First-principles data

With SevenNet-l3i5 (machine-learned potential), we obtain for SnGe3 (P3m1, No. 156) (biaxially strained by +1.5% in the (11-20) plane) an atomic volume of 27.0 Å^3/atom.

Calculations on TaNb3P4 (P1) (Cm order) with r2SCAN yield an atomic volume of 15.9 Å^3/atom.

With PBE, we obtain for CoRuSi4 (R-3m, No. 166) (remark: doubtful: it includes the strain energy of another functional's geometry) an E_form of -0.34 eV per atom.

Calculations on Ga3InTe2Se2 (P3m1, No. 156) (+2% biaxial (0001) strain at constant perpendicular cell length) with PBE+D3(BJ) yield a strain energy per atom of 5.817 meV/atom and a mean in-plane normal stress in the tension-positive convention of 1.687 GPa.

Calculations on AlGa3 (I4/mmm, No. 139) with LDA yield an atomic volume of 16.9 Å^3/atom.

With PBEsol, we obtain for BSnN2Cl (I-4m2) a CBM effective mass of 0.24 m₀.

Calculations on Sn3Zn3Pt10 (Amm2, No. 38) with rev-vdW-DF2 yield a density of states within about 0.4 eV of the Fermi energy of 0.309 states/eV per atom.

With SevenNet-0 (machine-learned potential), we obtain for SnHfCd2O6 (R3, No. 146) a C44 of 70.58 GPa, a Poisson's ratio νH in the Hill approximation of 0.308, a polycrystalline longitudinal sound velocity of 5.553 km s⁻¹, a polycrystalline shear wave velocity of 2.923 km s⁻¹ and a Debye temperature from elastic constants of 413.6 K.

With PBE+D3(BJ), we obtain for AgRbBr2 (P-3m1, No. 164) (remark: without LO-TO splitting) a highest-frequency Γ mode without LO–TO splitting of 117 cm^-1.

With PBEsol+U, we obtain for a 2D slab of CuCl2 (copper dichloride) (uniaxially strained in-plane by -3%, normal to a shortest lattice vector) (remark: doubtful: it relaxed to a cell whose proportions differ from the given one's by over 8%) a total magnetic moment per atom of 0.33 Bohr magnetons per atom.

Calculations on WMoS3Te (P3m1) with PBE+D3(BJ) yield an atomic volume of 18.8 Å^3/atom.

Calculations on C15 Ru2Th with r2SCAN yield an E_form of -0.31 eV per atom. As measured, it has a formation enthalpy of -0.2995 eV/atom (high-temperature direct synthesis calorimetry).

Calculations on SnZrPb2O6 (P4/mmm, No. 123) (under 2.5 GPa pressure) with PBE yield an atomic volume of 14.1 Å^3/atom.

With MACE-MPA-0 (machine-learned potential), we obtain for AlIn4P2Sb3 (Imm2, No. 44) an atomic volume of 30.5 Å^3/atom.

With PBEsol, we obtain for B2 NiMn (Pm-3m) a density of 7.981 g/cc, an average nearest-neighbour interatomic distance of 2.486 Å, a cell length a of 2.870 Å and a ⟨dNN⟩ (Mn site, 12-fold coordination) of 2.614 Å. In experiments on NiMn (Pm-3m), a = 2.98 Å (diffraction).

Calculations on ZnK6Te4 (P6_3mc, No. 186) with PBE yield an atomic volume of 40.2 Å^3/atom.

Calculations on Ir5Co3Al8 (Amm2) (+2% biaxial strain in the (100) plane) with SevenNet-0 (machine-learned potential) yield an atomic volume of 13.1 Å^3/atom.

With LDA, we obtain for MgZnO2 (R-3m) (-1.5% biaxial strain in the (0001) plane) a computed electronic band gap of 2.94 eV. As measured, MgZnO2 (alloy, P63mc) has a band gap of 4.5 eV (film).

With PBE+D3(BJ), we obtain for In2CdSiO6 (P-6m2, No. 187) an atomic volume of 13.0 Å^3/atom.

With PBE+D3(BJ), we obtain for GaInS2 (P-6m2, No. 187) (+2% biaxial (0001) strain at constant perpendicular cell length) a CBM effective mass of 0.15 m₀.

With SevenNet-0 (machine-learned potential), we obtain for B4Al4NP7 (Cm, No. 8) an E_form of -0.20 eV per atom.

With LDA, we obtain for Ru2SrBaO6 (Amm2, No. 38) a density of states within about 0.2 eV of the Fermi energy of 0.628 states/eV per atom.

With LDA, we obtain for Sn2GeSi (C2/m, No. 12) an atomic volume of 26.2 Å^3/atom.

Calculations on CdZnSSe (P3m1) with Stillinger-Weber (force field) yield an isotropic shear modulus μ (Hill approximation) of 35.96 GPa, a VRH Young's modulus of 91.17 GPa, a C11 of 118.9 GPa, a C12 of 41.95 GPa, a C13 of 37.47 GPa and a C33 of 117.5 GPa.